| compound | symmetry | system | method | average volume per atom [Å³/atom] | lab value |
|---|---|---|---|---|---|
| Ru3Mo5 | C2/m | - | PET-MAD-S 1.6 (machine-learned potential) | 14.9 | - |
| Ni2GeSi | P2_1/m | - | PW91 | 13.1 | - |
| Cd2Sn | P63/mmc | at 6 GPa | PET-OMat-S (machine-learned potential) | 22.6 | - |
| Mg3ZnO4 | R-3m | - | DFT (PBEsol) | 9.5 | - |
| KLaRu2O6 | P4/mmm | - | DFT (PBE) | 12.4 | - |
| Heusler TiFe2Sn | Fm-3m | under biaxial strain of -0.5% in the (001) plane | LAK | 13.9 | unstrained TiFe2Sn (Fm-3m): volume 13.96 Å³/atom (diffraction) |
| W3MoS8 | P-6m2 | under biaxial strain of +0.75% in the (0001) plane | PBE+D3(BJ) | 17.6 | - |
| SiGe | R3m | under biaxial strain of -3% in the (11-20) plane | MACE-MPA-0 (machine-learned potential) | 20.9 | - |
| PdNi3Ge4 | Pm | pressurized to 4.5 GPa | PET-OMat-S (machine-learned potential) | 14.0 | - |
| CrMnB8 | C2/m | uniaxial strain ∥ [100]: +2.4% | MACE-MPA-0 (machine-learned potential) | 7.5 | - |
| CsTaS3 | P6_3mc | - | PET-OMat-S (machine-learned potential) | 30.1 | - |
| BaPbZr2O6 | Amm2 | under biaxial strain of +1.5% in the (001) plane | DFT (PBEsol) | 14.9 | - |
| Mo4SSe7 | P3m1 | -1.2% biaxial strain in the (0001) plane | PBE+D3(BJ) | 19.0 | - |
| ScYN2 | R-3m | - | PET-OMat-S (machine-learned potential) | 13.1 | - |
| Lu2Pt8GaSb | R3m | pressurized to 20 GPa | SevenNet-0 (machine-learned potential) | 16.7 | - |
| WMoS2Se2 | P3m1 | under biaxial strain of -3% in the (0001) plane | PET-MAD-S 1.6+D3(BJ) (machine-learned potential) | 18.3 | - |